How well do first-principles methods describe 6H-BaRuO3?

Lattice constant c. Measurements give 14.05 Å (6H perovskite), 14 Å (6H, ceramic) and 14.057 Å (6-layer polytype, synchrotron X-ray powder diffraction). Calculations give 14.01 Å with DFT-r2SCAN.

Lattice constant a. Measurements give 5.71 Å (6H, ceramic), 5.716 Å (6-layer polytype, synchrotron X-ray powder diffraction) and 5.713 Å (6H perovskite). Calculations give 5.72 Å with DFT-r2SCAN.